PBE predicts that ZrCrN$_{2}$ [P4/mmm] has a total magnetic moment per atom of 0.8 μ_B/atom.

PBEsol predicts that ScInAl$_{2}$O$_{6}$ [R3] (-2% biaxial strain parallel to (11$\bar{2}$0)) has a calculated smallest valence-to-conduction band gap at the same k-point of 3.432 eV.

r2SCAN gives Fe2CuNi5 [Pmmm] a total magnetic moment per atom of 1.2 μ_B/atom.

PBE gives FeCoSi$_{6}$P$_{6}$ [P2$_{1}$] a volume of 16 Å3/atom.

PBE gives InAlO3 [P63/mmc] a calculated smallest valence-to-conduction band gap at the same k-point of 2.697 eV.

PBE gives delafossite PtCoO$_{2}$ (remark: doubtful) a N(E) within ~0.2 eV of E$_{F}$ of 0.207 states/eV per atom, a c-axis Drude plasma frequency of 0.273 eV and a ρ × λ parallel to the c axis of 3303 10⁻¹⁶ Ω m².

PET-OMat-S (machine-learned potential) gives cubic Laves phase ZrW$_{2}$ a volume of 19 Å3/atom. When it is measured, the volume is 18.36 Å³/atom (diffraction).

PBE predicts that RhCo [R-3m] (+2.4% biaxial strain in the (11-20) plane) has a perpendicular strain ε$_{⊥}$ along the (11$\bar{2}$0) normal of -1.324 %.